Simulation summary

We ran PW91 on indium fluoride (InF3) (R-3c, no. 167) and found that its cell volume per atom is 16.0 Å³/atom. Experiment gives it a volume of 15.19 Å³/atom (diffraction).
When Ti3NbCN3 (R3m, no. 160) is calculated with GGA-PBEsol, the cell volume per atom is 9.8 Å³/atom.
We ran rev-vdW-DF2 on a 2D form of ordered W0.5Mo0.5Te2 (Pmn21, no. 31) (2 ML) and found that its DOS within ~0.2 eV of EF is 0.210 states/eV per atom.
When Au replacing Ag in Mg2PdAg (Cmmm, no. 65) ((110)-oriented, in-plane biaxial strain of +1.2%, 1 of 8 sites doped) is calculated with PW91 (remark: doubtful: it includes the strain energy of another functional's geometry), the substitutional energy is -0.78 eV.
When a 2D form of ordered MoS1.5Te0.5 is calculated with r²SCAN, the electron affinity (EA) is 4.10 eV.
When neutral antisite Ti on the Ni sublattice in MgNiTi2O6 (R3, no. 146) (supercell of 40 atoms) is calculated with mBJ, the total magnetic moment per cell is 8 μB and the largest atomic spin magnetic moment is 1.782 μB.
We ran vdW-DF-cx on Co replacing Fe in R-phase bismuth ferrite (1/6 substitution) and found that its total magnetic moment per cell is 1 μB and its largest atomic spin magnetic moment is 3.722 μB.
We ran GGA-PBEsol on a neutral vacancy on the Al sublattice (site 3 of 4) in ordered Ga0.2Al0.8P (Cm, no. 8) (relative to the pure elements, supercell of 30 atoms) and found that its formation enthalpy is 5.13 eV.
We ran r²SCAN on In replacing Mg in KMgScN2 (P-4m2, no. 115) (1/8 substitution) (remark: doubtful: it includes the strain energy of another functional's geometry) and found that its substitutional energy is 2.63 eV.
When the (100) surface of SrCu2O3 (Cmmm) (7.8 Å film) is calculated with DFT-LDA (remark: doubtful), the work function φ is 4.51 eV.
When the (100) surface of Li3PSe4 (I-42m) (11.9 Å film) is calculated with GGA-PBE, the electron affinity (EA) is 3.89 eV.
When the (100) surface of Ga2AlSb3 (Imm2) (4.4 Å film) is calculated with CHGNet 0.3.0 (machine-learned potential), the E_surf is 0.31 J/m².